Calculated properties

Crystal  Space group  Case  Functional  Remark  Result  observed
orthorhombic GaPd2Sr2 (100)  Immm  4.3-Å-thick slab  GGA-PBEsol  -  surface energy 0.76 J/m²  -
monoclinic Ag7Au4Sb (100)  C2/m  13.0-Å-thick slab  DFT-LDA  -  density of states within about 0.2 eV of the Fermi level 0.268 states/eV per atom  -
monoclinic GaAl3Ru2  C2  -  HSE  -  density 7.138 g/cm³; mean distance to the nearest neighbour 2.556 Å; lattice constant a 4.692 Å; lattice constant b 8.009 Å; lattice constant c 4.948 Å; β of the conventional cell 118.0 °  -
monoclinic MoTaN  Cm  -  r2SCAN+D3(BJ)  -  density of states within about 0.2 eV of the Fermi level 0.580 states/eV per atom; mean Fermi velocity 3.716 10⁵ m/s  -
trigonal Mn3Ta  P3m1  neutral Ta_Mn (site 3 of 5), 36-atom host supercell  r²SCAN  not the ground state; doubtful  largest spin moment on one atom 3.543 μB  -
AlB2-type NbB2  P6/mmm  -  HSE12  -  density of states within about 0.4 eV of the Fermi level 0.282 states/eV per atom  -
ε-TaN  P-62m  -  PET-OMat-S (machine-learned potential)  -  volume 11.6 Å³ per atom  volume = 11.34 Å³/atom (diffraction)
rhombohedral CuCs5As2 (10-10)  R-3m  7.1-Å-thick slab  r²SCAN  -  calculated band gap 0.00 eV  -
monoclinic NiCoPt5Fe3  Pm  -  r²SCAN  -  volume 13.7 Å³ per atom  -
orthorhombic Ba3O (110)  Cmme  12.0-Å-thick slab  SevenNet-0 (machine-learned potential)  -  surface energy 0.15 J/m²  -
NaICl2  P63/mmc  (10-10) surface, 7.6 Å film  GGA-PBEsol  -  ionization potential 6.08 eV  -
trigonal Al3NiPt (11-20)  P3m1  4.1-Å-thick slab  GGA-PBEsol  -  calculated band gap 0.00 eV  -
monoclinic ZnCu2SiO4 (010)  C2/m  7.0-Å-thick slab  HSE  -  surface energy 0.67 J/m²  -
Ni2CuAl  I-4m2  -  GGA-PBEsol  -  lattice constant a 3.557 Å; lattice constant c 7.117 Å  -
orthorhombic BiGaIr2Nb2  Fdd2  Fe_Ir, on 1 of 8 sublattice sites  SCAN+rVV10  -  net spin moment of the cell 1.001 μB; largest spin moment on one atom 1.349 μB  -
Ge2Si3C3  Amm2  -  v2-sregTM  -  density of states within about 0.4 eV of the Fermi level 0.116 states/eV per atom  -
hexagonal Bi5La3Mg  P63/mcm  Ge_Bi (8-fold site), on 1 of 20 sublattice sites  r2SCAN+rVV10  -  density of states within about 0.4 eV of the Fermi level 0.567 states/eV per atom  -
Co2AuTe4  I41/amd  neutral Te-on-Au antisite, 28-atom cell, from the pure elements  HSE  doubtful: it includes the strain energy of another functional's geometry  formation energy 1.90 eV  -
tetragonal Pd4YMg3  P4/mmm  Sc_Y, on 1 of 4 sublattice sites  MACE-MPA-0 (machine-learned potential)  -  substitution energy -0.16 eV  -
tetragonal CuCaAs (110)  I41md  5.8-Å-thick slab  HSE  doubtful: it includes the strain energy of another functional's geometry  surface energy 0.77 J/m²  -
V2Te3  -  sheet  WC  -  density of states within about 0.4 eV of the Fermi level 0.683 states/eV per atom  -
monoclinic Pb2CN2BrCl  Cm  -  r²SCAN  -  hole mass (harmonic mean over directions) 0.657 m_e; shear modulus (Hill average) 13.41 GPa; Young's modulus (Hill average) 35.50 GPa; energy of mixing from Pb2CN2Cl2 and Pb2CN2Br2 in the C2/m structure 2.430 meV/atom; Poisson's ratio (Hill average) 0.324; longitudinal speed of sound in a polycrystal 2.932 km/s  -
tetragonal NbTa4C5 (001)  I4/m  4.4-Å-thick slab  GGA-PBEsol  -  surface energy 1.96 J/m²  -
cubic HgCd3S4  P-43m  Al_Hg, on 1 of 4 sublattice sites  HSE  doubtful: it includes the strain energy of another functional's geometry  substitution energy -1.14 eV  -